Simulation summary

1. CoIrSi [P63/mmc], on the lattice of CoNiSi: PBEsol net spin moment 0.0 Bohr magnetons per atom
2. C5H8NO3PS [P2_1/c], pressure: 4.5 GPa: rVV10 volume per atom 9 Å³ per atom [experiment: C5H8NO3PS (P21/c) at ambient pressure: volume 10.40 Å³/atom (200 K, diffraction)]
3. Ca3Ni8Cd [R3m], pressure: 5 GPa: PBEsol volume per atom 14 Å³ per atom
4. cesium hexachlorotantalate(V) [C2/m]: mBEEF (remark: doubtful) directional harmonic mean hole mass ⟨1/m_h*⟩⁻¹ 3.163 m_0
5. La2FeHgO6 [R3], R3-ordered, unlike-pair fraction 43%: SOGGA11 (remark: doubtful) density of states within about 0.4 eV of the Fermi energy 0.388 states/eV per atom, spin polarization ratio near the Fermi energy -94.71 %, highest spin magnetic moment among all atomic sites 1.729 μ_B
6. ordered In0.5Al0.5P0.5As0.5 [P3m1], +3% strain along [1-100], no Poisson relaxation: M11 calculated electronic band gap 5.5 eV
7. Ta6WPd [I4/mmm]: SevenNet-0 (machine-learned potential) bulk modulus 218 GPa
8. BaSb3 [P2_1/c], pressure: 4 GPa: PBEsol volume per atom 29 Å³ per atom
9. rock salt yttrium mononitride [Fm-3m], +1% strain applied along the [001] axis: LDA (remark: doubtful: the gap is so narrow that the bands may be crossed or inverted) calculated lowest direct band-gap energy E_dir 0.461 eV [experiment: unstrained YN (Fm-3m): smallest direct gap 1.45 eV (powder, optical absorption edge)]
10. C4H4Cl2 [P-1], pressure: 3 GPa: HSE06+D3 (remark: doubtful) directional harmonic mean hole mass ⟨1/m_h*⟩⁻¹ 2.992 m_0
11. CoNiCu3Al5 [P4mm]: HSE06 net spin moment 0.1 Bohr magnetons per atom
12. SrCaAu2Ga2 [P-3m1]: HSE06 (remark: doubtful: it includes the strain energy of another functional's geometry) enthalpy of formation -0.7 eV/atom
13. Ba3Cr2O8 [R-3m]: r2SCAN net spin moment 0.2 Bohr magnetons per atom
14. PdGe4 [P3_121]: r2SCAN+rVV10 (remark: doubtful: it includes the strain energy of another functional's geometry) enthalpy of formation 0.0 eV/atom
15. ordered Mg0.25Zn0.75Se0.125S0.125Te0.75 [Cm], in the unit cell of Cd2Zn6SeSTe6: evGW0@r2SCAN calculated lowest direct band-gap energy E_dir 2.507 eV
16. C18H8S4 [P2_1/c]: revTPSS (remark: doubtful: it includes the strain energy of another functional's geometry) enthalpy of formation 0.0 eV/atom